Computed values

formula & symmetry & measured & functional & remark & highest Γ-point phonon frequency [cm-1] \\
\hline
ordered MgHf0.5Zr0.5IrGa & P-4m2, #115 & - & PET-OMat-S (machine-learned potential) & without LO-TO splitting & 282 \\
BaSrAu3Pb4As & Pmm2 & - & SevenNet-0 (machine-learned potential) & without LO-TO splitting & 110 \\
cubic ScN & - & ScN (Fm-3m): highest zone-centre phonon 340.7 cm⁻¹ (film, spectroscopic ellipsometry) & DFT-LDA & without LO-TO splitting & 320 \\
Ni3Co2 & Cmmm & - & PET-OMat-S (machine-learned potential) & without LO-TO splitting & 313 \\
hcp Ru & P6_3/mmc, #194 & - & DFT (PBEsol) & without LO-TO splitting & 269 \\
Ga2Pt2ScSr & P-3m1, #164 & - & vdW-DF2 & without LO-TO splitting & 191 \\
PtVGe & P2_1/m, #11 & - & SevenNet-l3i5 (machine-learned potential) & doubtful: it relaxed to a cell whose proportions differ from the given one's by over 8%; without LO-TO splitting & 274 \\
InZr4Hf & Cmmm, #65 & - & hybrid DFT (HSE06) & without LO-TO splitting & 192 \\
Y2ScMo9 & R-3m & - & SevenNet-0 (machine-learned potential) & without LO-TO splitting & 213 \\
Zn2Ba2AsSbF2 & P4mm, #99 & - & DFT (PBEsol) & without LO-TO splitting & 255 \\
ScInGe2O7 & C2, #5 & - & DFT (PBEsol) & without LO-TO splitting & 961 \\
SnU & R-3m, #166 & - & SOGGA & without LO-TO splitting & 158 \\